At the PET-OMAD-S (machine-learned potential) level, γ-TaNO (biaxial ε_∥ = -1.6%, (001) plane) shows a volume of 13 A^3/atom. When unstrained TaNO (C2/m) is measured, the volume is 13.51 Å³/atom (diffraction).

According to PBE+D3(BJ), epsilon-indium monoselenide (P-6m2, No. 187) (biaxial ε_∥ = -1%, (0001) plane) has a volume of 29 A^3/atom.

At the GGA-PBE level, Ta2NaKO6 (P4/mmm, No. 123) (biaxial ε_∥ = -1.2%, (110) plane) shows a volume of 13 A^3/atom.

At the PET-MAD-S 1.6+D3(BJ) (machine-learned potential) level, Cd3Be3SSe5 (P3m1) (-1.5% biaxial strain in the (0001) plane) shows a volume of 21 A^3/atom.

According to PET-OMat-S (machine-learned potential), TiCrN2 (R-3m, No. 166) has a volume of 9 A^3/atom.

At the PET-MAD-S 1.6 (machine-learned potential) level, α-cesium tin iodide (biaxial ε_∥ = -2.4%, (111) plane) shows a volume of 47 A^3/atom. In experiments on unstrained CsSnI3 (Pnma), the volume is 43.59 Å³/atom (300 K, diffraction).

At the r²SCAN level, Cd2CuGeO4 (Cm) shows a volume of 14 A^3/atom.

At the vdW-DF-cx level, Heusler Co2MnSi (Fm-3m, No. 225) shows a volume of 11 A^3/atom. In experiments on it, the volume is 11.09 Å³/atom (diffraction).

At the GGA-PBE level, Ta2ZrN3 (C2/m, No. 12) (uniaxial [001] strain of +1.5%) shows a volume of 11 A^3/atom.

At the rVV10 level, NbN (niobium nitride) (Fm-3m, No. 225) shows a volume of 11 A^3/atom. Measurements on it find a volume of 10.50 Å³/atom (diffraction).

According to GGA-PBE, ZnSe (zinc selenide) has a volume of 23 A^3/atom. In experiments on it, the volume is 22.76 Å³/atom (diffraction).

At the GGA-PBEsol level, Al2Mg (Fd-3m, No. 227) shows a volume of 19 A^3/atom.